Computed values

r2SCAN gives Al3N2P (Imm2) (+1.6% biaxial strain in the (001) plane, other dimensions held) an energy relative to the unstrained cell of 6.918 meV/atom and a mean in-plane stress, positive in tension of 5.259 GPa.

HISS predicts that AlCaSr2 (P4mm, no. 99) (remark: without LO-TO splitting) has a highest zone-center phonon of 192 cm-1.

PBEsol gives Sn2Te (P63/mmc, no. 194) a density of states within about 0.2 eV of the Fermi level of 0.459 states/eV per atom, a Drude plasma energy (mean over directions) of 6.224 eV, a Drude plasma energy (in the basal plane) of 6.526 eV, a Drude plasma energy (along c) of 5.571 eV, a resistivity times mean free path, ρλ (mean over directions) of 13.82 10⁻¹⁶ Ω m² and a resistivity times mean free path, ρλ (in the basal plane) of 12.34 10⁻¹⁶ Ω m².

r2SCAN gives PdMoHf2 (P4/mmm, no. 123) a resistivity from phonons at 300 K (in the basal plane) of 15.46 μΩ cm, a resistivity from phonons at 300 K (along c) of 20.57 μΩ cm, an electron-phonon coupling constant λ of 0.376 and an electrons' mean free path at 300 K of 8.510 nm.

B1WC gives NbOClBr2 (C2) (-2.4% uniaxial strain along [100]) a calculated band gap of 3.14 eV.

r2SCAN gives anti-K2NiF4-type Bi2Ca4O a volume of 26.4 Å³/atom.

r2SCAN predicts that Cu2PbSrP2 (P-3m1, no. 164) (remark: without LO-TO splitting) has a highest zone-center phonon of 268 cm-1.

PET-OMat-S (machine-learned potential) predicts that Ir3Ru3Cr2 (Fmmm, no. 69) (remark: doubtful: the cell and its end members may not have kept one structure) has an energy of mixing from CrIr3 and CrRu3 in the Pm-3m structure of -29.96 meV/atom.

LDA gives Sn2Si3Ge3 (Cm) a shear modulus (Hill average) of 47.07 GPa, a Young's modulus (Hill average) of 115.5 GPa, a highest zone-centre vibration of the computed cell of 381.9 cm⁻¹, a Poisson's ratio (Hill average) of 0.227, a Vickers hardness (empirical estimate) of 7.107 GPa and a longitudinal speed of sound in a polycrystal of 5.272 km/s.

GLLB-SC gives ordered CdSe0.25Te0.75 (Pm, no. 6) a calculated smallest direct gap of 1.080 eV.

r2SCAN+D3(BJ) predicts that HfTiSe4 (C2/m) has a volume of 23.6 Å³/atom.

r2SCAN+rVV10 predicts that NiIrMo2 (P4/mmm, no. 123) has a density of states within about 0.2 eV of the Fermi level of 0.659 states/eV per atom, a mean Fermi velocity of 4.330 10⁵ m/s, a Drude plasma energy (mean over directions) of 6.156 eV, a Drude plasma energy (in the basal plane) of 6.590 eV, a Drude plasma energy (along c) of 5.182 eV and a resistivity times mean free path, ρλ (mean over directions) of 8.942 10⁻¹⁶ Ω m².

MS-B86bl gives MgPd2Zr (Fm-3m, no. 225) (remark: doubtful) a mean Fermi velocity of 5.843 10⁵ m/s.

PBEsol predicts that Zn3PtSr2 (R-3m, no. 166) has a resistivity times mean free path, ρλ (in the basal plane) of 10.47 10⁻¹⁶ Ω m², a resistivity times mean free path, ρλ (along c) of 12.26 10⁻¹⁶ Ω m², a Poisson's ratio (Hill average) of 0.316, a longitudinal speed of sound in a polycrystal of 3.586 km/s, a transverse speed of sound in a polycrystal of 1.862 km/s and an elastic Debye temperature of 227.0 K.

HSE06 predicts that ScRhGa5 (P4/mmm) has a volume of 16.9 Å³/atom.

SevenNet-0 (machine-learned potential) predicts that LaAgInGa2 (C2) has a volume of 22.9 Å³/atom.

HSE06 predicts that ordered Hf0.5Ti2.5In (Cmmm, no. 65) has a formation energy of -0.12 eV/atom.

PET-MAD-S 1.6 (machine-learned potential) gives Al2In3Sb2As3 (R3m, no. 160) (+2% [1-100] uniaxial strain) a lowest optical phonon at the zone centre (negative if imaginary) of 30.11 cm⁻¹.

MACE-MPA-0 (machine-learned potential) gives GaInTiY (F-43m, no. 216) (remark: not the ground state) a volume of 21.6 Å³/atom.

revM06 gives TeSe2 (R-3m, no. 166) ((0001) biaxial strain, ε = +2%) (remark: doubtful) a calculated band gap of 1.19 eV.

r2SCAN gives PtCaAs2O8 (C2/m, no. 12) a calculated smallest direct gap of 2.151 eV.

PBEsol predicts that GaIr2Sc (Fm-3m, no. 225) (remark: without LO-TO splitting) has a highest zone-center phonon of 289 cm-1.

vdW-DF2 gives Sn2ZrSe6 (C2/m, no. 12) a formation energy of -0.59 eV/atom.

r2SCAN predicts that beta-MoSi2 (P6222, no. 180) (+1.8% shear deformation between [1-100] and [0001]) (remark: without LO-TO splitting) has a highest zone-center phonon of 419 cm-1. Experiment gives unstrained MoSi2 (I4/mmm) a highest zone-centre phonon of 440 cm⁻¹ (Raman scattering).